First-principles data

Formula & Space group & System & Method & Remark & Calculated E$_{gap}$ [eV] & lab value \\
\hline
SnZrO4 & - & sheet & HSE06 & - & 4.32 & - \\
B$_2$Sc & - & (11$\bar{2}$0) thin film, thickness ≈ 11 Å, Al substituted for the outermost Sc & PBEsol & - & 0.00 & - \\
tetragonal Hf$_2$KLaO$_6$ (100) surface & I$\bar{4}$2m & d$_{slab}$ = 5.7 Å & PBEsol & - & 3.73 & - \\
NbWO4 & Cmmm & (010) surface, 14.1 Å film & RPBE & - & 0.00 & - \\
SnGeF4 & C2221 & - & PBE & - & 3.52 & - \\
tetragonal ordered RuGe$_{0.5}$Si$_{0.5}$ (110) surface & P4/mmm & d$_{slab}$ = 6.3 Å & rVV10 & - & 0.00 & bulk RuGe0.5Si0.5 (alloy, P213): band gap = 0.2 eV (electrical transport) \\
tetragonal HfO$_4$Sn (100) surface & P$\bar{4}$2$_1$m & d$_{slab}$ = 4.8 Å & HSE06@PBE & - & 3.89 & - \\
rhombohedral S$_2$Se$_4$Sn$_3$ & R3 & - & HSE06@PBE & - & 1.57 & - \\
tetragonal ordered CsIn$_{0.5}$Al$_{0.5}$Br$_2$Cl (100) surface & I4/mmm & d$_{slab}$ = 7.9 Å & PBEsol & doubtful: the cells may differ in a second way, such as a distortion that only some of them made, so their differences needn't come from the stated change & 3.33 & - \\
tetragonal CdCu$_2$ & I4$_1$/amd & - & PBEsol & - & 0.00 & - \\
monoclinic ordered Al$_{0.625}$In$_{0.375}$P$_{0.5}$As$_{0.25}$Sb$_{0.25}$ & Cm & - & r²SCAN & - & 1.02 & - \\
MgIn2Se4 & R-3m & - & HSEsol & - & 1.13 & - \\
trigonal Al$_2$GaN$_3$ (11$\bar{2}$0) surface & P3m1 & d$_{slab}$ = 7.8 Å & HSE06@PBE & - & 3.31 & Al2GaN3 (alloy, P63mc): band gap = 4.87 eV (film, optical transmittance and reflectance) \\
wurtzite CdO & - & - & HSE06 & - & 1.12 & CdO (Fm-3m): optical gap = 2.1 eV (mostly optical data, may exceed electronic gap) \\
Bi$_3$SSbSeTe$_4$ & - & nanosheet & revPBE & - & 0.91 & - \\
cubic PbSe$_4$Sn$_3$ & Pm$\bar{3}$m & - & r²SCAN+SOC & - & 0.00 & - \\
bct Sn & I4/mmm & - & PBE+SOC & - & 0.00 & Sn (α): band gap = 0.0 eV (300 K, direct) \\
B20 RuGe & P213 & (001) surface, 4.8 Å film & PBEsol & - & 0.00 & bulk RuGe (B20 cubic, P213): band gap = 0.15 eV (ceramic, electrical resistivity) \\
Fe$_2$Ni & - & (10$\bar{1}$0) thin film, slab thickness ca. 10 Å, Miller indices {211} referred to the underlying cubic lattice & PBE & - & 0.00 & - \\
cubic AlN (110) surface & F$\bar{4}$3m & d$_{slab}$ = 13.8 Å & HSE06@PBE & - & 4.07 & bulk AlN (zinc blende, F-43m): band gap = 5.34 eV (indirect) \\
I-Cu2WS4 & I-42m & sheet, 1 layer & PBE+D3(BJ) & - & 1.62 & Cu2WS4 (I-42m): optical gap = 2.1 eV (roughly, at an unstated temperature, by diffuse reflectance, on a powder) \\
monoclinic N$_4$NaScZn$_4$ (100) surface & P2/m & d$_{slab}$ = 11.5 Å & PBE0 & - & 2.50 & - \\
orthorhombic ordered WS$_{1.5}$Te$_{0.5}$ & Pmn2$_1$ & nanosheet, number of layers: 1 & PBE+D3(BJ) & - & 1.61 & - \\
rhombohedral ordered Mg$_{0.5}$Zn$_{0.5}$O & R$\bar{3}$m & - & AM05 & - & 2.62 & Mg0.5Zn0.5O (alloy, P63mc): band gap = 4.5 eV (film) \\